First-principles data

Formula & Space group & Theory & Formation enthalpy [eV/atom] & experiment \\
\hline
Cu2O(SO4) & Pnnm & r²SCAN & -1.05 & Cu2O(SO4) (C2/m): formation enthalpy -917 kJ/mol (powder, 298.15 K, HCl solution calorimetry) \\